Q: What does PBE0@PBE give for γ-TeO2 (+2% biaxial strain in the (100) plane, other dimensions held)?
A: The computed band gap is 4.73 eV.
When unstrained TeO2 (α, P41212) is measured, the optical gap is 3.75 eV.

Task: estimate the DFT-PBEsol result for Au1 In3 Pd4 [P-6m2, #187].
Answer: volume 18.1 Å³ per atom

Task: estimate the DFT-PBEsol result for Sb [P6/mmm].
Answer: bulk modulus 65 GPa
When Sb (R-3m) is measured, the bulk modulus is 38.3 GPa (298 K).

Q: What does RPBE give for Al1 Co2 Ni1 [P-6m2, #187]?
A: The density of states within about 0.2 eV of the Fermi level is 1.148 states/eV per atom, the mean Fermi velocity is 1.914 10⁵ m/s, the spin polarisation near the Fermi level is -64.65 % and the largest spin moment on one atom is 1.496 μB.

Q: What does rev-vdW-DF2 give for SnTiMoTe6 [Cm] (+0.5% biaxial strain in the (001) plane)?
A: The volume is 27.6 Å³ per atom.

Task: estimate the DFT-PBEsol result for Co3NiSi8 [C2/m] (-3.6% uniaxial strain along [001]).
Answer: volume 12.4 Å³ per atom

Q: What does DFT-PBE give for Sr2ZrSnO6 [I4/m] (+2% biaxial strain in the (110) plane)?
A: The volume is 14.6 Å³ per atom.

Q: What does SevenNet-0+D3(BJ) (machine-learned potential) give for Al1 Ga1 In2 O6 [R3, #146] (+1.5% biaxial strain in the (10-10) plane)?
A: The volume is 11.2 Å³ per atom.

Q: What does BLYP give for Se2 Sn1 Zn1 [Pm, #6]?
A: The volume is 30.0 Å³ per atom.

Task: estimate the DFT-PBE result for Al1 Bi2 O6 Sc1 [R3, #146].
Answer: density 7.628 g/cm³, mean distance to the nearest neighbour 2.036 Å, lattice constant a 5.604 Å, lattice constant c 14.07 Å and mean distance from the Bi site to its 6 nearest neighbours 2.427 Å

Task: estimate the DFT-PBE result for O6 Pb1 Sn2 Sr1 [I4mm, #107].
Answer: volume 14.1 Å³ per atom

Q: What does PBE+D3(BJ) give for Mo1 Se4 W1 [P-6m2, #187] (+2% biaxial strain in the (0001) plane)?
A: The computed smallest direct gap is 1.139 eV.
When unstrained Mo1 Se4 W1 (alloy, P63/mmc) is measured, the smallest direct gap is 1.56 eV (optical absorption at room temperature).

Task: estimate the DFT-PBE result for La4Sb3 [I-43d].
Answer: volume 32.7 Å³ per atom
Experimentally, it has a volume of 32.08 Å³/atom (diffraction).

Task: estimate the WC result for Mo1 N2 W1 [P-3m1, #164].
Answer: density of states within about 0.2 eV of the Fermi level 0.439 states/eV per atom and mean Fermi velocity 7.418 10⁵ m/s

Task: estimate the SevenNet-l3i5 (machine-learned potential) result for Co1 Ni2 Ru1 [F-43m, #216].
Answer: volume 11.6 Å³ per atom

Q: What does PET-OMat-S (machine-learned potential) give for Cu4 N4 Os1 [P-43m, #215] (remark: without LO-TO splitting)?
A: The highest zone-center phonon is 767 cm⁻¹.